DFT results

We ran PBEsol on monoclinic NiAlF₅ [C2/m] ((001) in-plane biaxial strain of -0.8%) and found that its theoretical band gap is 0.99 eV. When tetragonal Fe₂CoSi [P4/mmm] is calculated with revPBE, the net magnetic moment is 1.26 μB/atom. Experiment gives Fe2CoSi (inverse Heusler Xa (Hg2CuTi type), F-43m) a saturation moment per atom of 1.248 μB. We ran LDA on corundum-type Ti2O3 [R-3c] (+0.5% biaxial strain in the (10-10) plane) and found that its theoretical band gap is 0.00 eV. Measurements on unstrained Ti2O3 (corundum, R-3c) find a band gap of 0.1 eV (earlier experiment). We ran PBEsol on orthorhombic cobalt(II) oxide [Cmc2₁] and found that its net magnetic moment is 0.00 μB/atom.